Computed values

rutile (titanium dioxide); G0W0@r2SCAN; least direct gap by G0W0 from r2SCAN 3.38 eV; excess of the least direct gap over the band gap by G0W0 from r2SCAN 0.00 eV [lab value: smallest direct gap = 3.2 eV (rutile)]
KBaP (F-43m), start: r²SCAN; G0W0@r2SCAN; least direct gap by G0W0 from r2SCAN 2.29 eV; excess of the least direct gap over the band gap by G0W0 from r2SCAN 0.31 eV
beta-gallium oxide (C2/m); G0W0@r2SCAN; least direct gap by G0W0 from r2SCAN 5.00 eV; excess of the least direct gap over the band gap by G0W0 from r2SCAN 0.09 eV [lab value: smallest direct gap = 4.76 eV (β, monoclinic)]
PbSb2O6-type calcium metaantimonate; G0W0@r2SCAN; least direct gap by G0W0 from r2SCAN 5.92 eV; excess of the least direct gap over the band gap by G0W0 from r2SCAN 0.33 eV
2H-SnS2 (P-3m1), start: r²SCAN; G0W0@r2SCAN; least direct gap by G0W0 from r2SCAN 2.96 eV; excess of the least direct gap over the band gap by G0W0 from r2SCAN 0.37 eV [lab value: smallest direct gap = 2.88 eV (CdI2 type, single crystal, forbidden direct transitions, optical absorption)]
SrBrO2(ClO2) (Cm); G0W0@r2SCAN; least direct gap by G0W0 from r2SCAN 4.40 eV; excess of the least direct gap over the band gap by G0W0 from r2SCAN 0.10 eV
CsClO2 (Cmcm); G0W0@r2SCAN; least direct gap by G0W0 from r2SCAN 6.27 eV; excess of the least direct gap over the band gap by G0W0 from r2SCAN 0.21 eV
Na2Nb4O11 (Cm); G0W0@r2SCAN; least direct gap by G0W0 from r2SCAN 4.63 eV; excess of the least direct gap over the band gap by G0W0 from r2SCAN 1.04 eV [lab value: Na2Nb4O11 (C2/c): band gap = 3.6 eV (powder)]
indium(I) chloride (P63mc); G0W0@r2SCAN; least direct gap by G0W0 from r2SCAN 3.76 eV; excess of the least direct gap over the band gap by G0W0 from r2SCAN 0.14 eV
cristobalite-like germanium diselenide (I-42d); G0W0@r2SCAN; least direct gap by G0W0 from r2SCAN 3.02 eV; excess of the least direct gap over the band gap by G0W0 from r2SCAN 0.24 eV [lab value: GeSe2 (P21/c): band gap = 2.5 eV (crystalline)]
calcium chlorite (C2/m), start: r²SCAN; G0W0@r2SCAN; least direct gap by G0W0 from r2SCAN 5.71 eV; excess of the least direct gap over the band gap by G0W0 from r2SCAN 0.08 eV
KGeAs (P63mc), start: r²SCAN; G0W0@r2SCAN; least direct gap by G0W0 from r2SCAN 1.16 eV; excess of the least direct gap over the band gap by G0W0 from r2SCAN 0.03 eV